Computed values

[Tersoff (force field)] Ge3 Si7 in R3m, #160: V/N = 21 Å³/atom
[PBE+D3(BJ)] MgPb in P4/mmm, +1.2% biaxial strain in the (001) plane: average DOS within approximately ±0.2 eV of the Fermi level = 0.445 states/eV per atom, average Fermi velocity = 12.31 10⁵ m/s, avg. in-plane stress (+ = tension) = 0.659 GPa
[DFT (r2SCAN)] rock-salt NbC in Fm-3m, at 4.5 GPa: V/N = 11 Å³/atom [lab value: NbC (Fm-3m) at ambient pressure: volume = 11.16 Å³/atom (diffraction)]
[DFT (r2SCAN)] alpha-Sr3P2O8 in R-3m, +2% uniaxial strain along [11-20]: harmonic mean of the directional hole effective masses = 2.131 mₑ, E(ε) − E(0) = 1.714 meV atom⁻¹, σ (uniaxial, tension positive) = 2.276 GPa
[DFT-PBE] Hg2 Pb2 Se1 Te3 in Cm, #8, uniaxially strained by -1.2% along [010]: longest Hg–neighbour distance in the first coordination sphere = 2.924 Å, mean ε_trans = 0.362 %
[DFT-PBEsol] Al1 O3 Ti1 in R3c, #161, uniaxially strained by +2% along [1-100]: lattice parameter a = 5.027 Å, c = 13.29 Å, density ρ = 4.272 g/cc, avg. NN distance rNN = 1.899 Å, shortest Ti nearest-neighbour distance = 1.999 Å, longest Ti–neighbour distance in the first coordination sphere = 2.100 Å
[hybrid DFT (HSE06)] Ba1 F8 Pb1 Sn2, 2D form, isotropic in-plane strain of +1.5%: calculated band gap = 5.4 eV
[r²SCAN+rVV10] Hf2ZrS2Se4, sheet, +0.75% uniaxial strain in its plane, at right angles to a shortest lattice vector: harmonic mean of the directional hole effective masses = 0.230 mₑ
[DFT-PBE] O6 Sn1 Sr2 Zr1 in I4/m, #87, using the Ba2ZrSnO6 cell parameters: calculated Eg (direct) = 3.427 eV
[revPBE] CuRh2O4 in Fd-3m, -0.5% biaxial strain in the (001) plane (remark: doubtful): average DOS within approximately ±0.4 eV of the Fermi level = 0.668 states/eV per atom
[DFT-PBEsol] Cd2 Hg3 Se2 Te3 in Imm2, #44, -3% (001) biaxial strain: longest Se–neighbour distance in the first coordination sphere = 2.677 Å, relative change in the (001) interplanar spacing = 4.292 %
[GLLB-SC] Ge2 Se1 Sn1 Te2 in P3m1, #156: calculated band gap = 0.6 eV
[PET-OMat-S (machine-learned potential)] YAl7N8 in P4/mmm: GH = 163.4 GPa, aggregate Young's modulus Y (VRH) = 386.8 GPa, C11 = 434.6 GPa, C12 = 19.88 GPa, C13 = 136.2 GPa, C33 = 385.7 GPa
[MACE-MPA-0 (machine-learned potential)] cubic Sr2CdWO6, 2 GPa: V/N = 14 Å³/atom
[hybrid DFT (HSE06)] O6 Sr2 Ti1 Zr1 in Fm-3m, #225: calculated Eg (direct) = 3.962 eV
[DFT-PBE] Lu1 O7 Sc1 Si2 in C2, #5: V/N = 12 Å³/atom
[SevenNet-l3i5 (machine-learned potential)] NbSbO5 in Cc: ΔHf = -1.9 eV per atom
[revTPSS] Co3 Ni1 Si4 in R3, #146: average DOS within approximately ±0.2 eV of the Fermi level = 0.389 states/eV per atom
[DFT-PBEsol] B2 Fe3 Pt1 in Fmm2, #42: density ρ = 11.01 g/cc, avg. NN distance rNN = 2.185 Å, lattice parameter a = 4.344 Å, lattice constant b = 7.228 Å, c = 7.384 Å, average nearest-neighbor distance at the 15-coordinate Pt site = 2.552 Å
[MS2] NbN in Fm-3m: average Fermi velocity = 9.118 10⁵ m/s
[PET-OMAD-S (machine-learned potential)] Au1 Cs3 S1 in P63/mmc, #194: ΔHf = -0.6 eV per atom
[DFT (r2SCAN)] Cr3 P1 in I-42m, #121: ΔHf = -0.1 eV per atom [lab value: Cr3 P1 (I-4): formation enthalpy = -184.2 kJ/mol (powder, 298.15 K, Knudsen effusion and DSC)]
[DFT-PBE] Mo in P63/mmc, #194: density ρ = 9.917 g/cc, avg. NN distance rNN = 2.757 Å, lattice parameter a = 2.757 Å, c = 4.880 Å, minimum distance from Mo to any other atom = 2.757 Å [lab value: Mo (cubic, Im-3m): density = 10.2 g/cm³]
[DFT-PBEsol] Zn3MnO4 in Pm-3m: maximum atom-resolved spin moment = 4.271 μ_B
[PET-MAD-S 1.6 (machine-learned potential)] Hf1 Si4 Ti3 in Pm, #6, +1.5% (001) biaxial strain: V/N = 16 Å³/atom
[PBE+D3(BJ)] ZnSe in P63/mmc (remark: doubtful): GH = 13.94 GPa, aggregate Young's modulus Y (VRH) = 39.56 GPa, Poisson's ratio (Hill) = 0.419 [lab value: ZnSe (F-43m): shear modulus = 29 GPa (polycrystal, 298 K); ZnSe (zinc blende, F-43m): Young's modulus = 67.3 GPa, Poisson's ratio = 0.28]
[SevenNet-0 (machine-learned potential)] Co1 Ni2 Pt1 in Pmm2, #25: ΔHf = 0.0 eV per atom
[SevenNet-l3i5 (machine-learned potential)] V7WCN5 in Amm2 (remark: without LO-TO splitting): ω_max(Γ) = 717 cm^-1
[DFT-PBE] Al1 As1 Bi1 Ga1 in R3m, #160, +0.5% (11-20) biaxial strain: c = 21.29 Å, density ρ = 5.515 g/cc, avg. NN distance rNN = 2.573 Å, shortest Al nearest-neighbour distance = 2.491 Å, longest Al–neighbour distance in the first coordination sphere = 2.713 Å, relative change in the (11-20) interplanar spacing = -0.341 %
[DFT (r2SCAN)] K1 Li1 Mo1 O4 in Cm, #8 (remark: doubtful: it includes the strain energy of another functional's geometry): ΔHf = -2.2 eV per atom
[DFT-PBEsol] rock-salt CrN in Fm-3m (remark: not the ground state): C12 = 105.7 GPa, C44 = 68.91 GPa, maximum atom-resolved spin moment = 1.737 μ_B, Poisson's ratio (Hill) = 0.303, longitudinal acoustic velocity (polycrystalline average) = 7.363 km s⁻¹, shear sound speed (polycrystalline) = 3.917 km s⁻¹ [lab value: ordered moment = 2.4 μB (for Cr, in the orthorhombic phase below the Néel point, by neutron diffraction); CrN (Fm-3m): Poisson's ratio = 0.22 (film)]
[DFT-PBE] Fe2 In3 S8 Sc1 in R-3m, #166: lattice parameter a = 7.551 Å, c = 18.25 Å, density ρ = 4.187 g/cc, avg. NN distance rNN = 2.416 Å, shortest S nearest-neighbour distance = 2.326 Å, longest S–neighbour distance in the first coordination sphere = 2.664 Å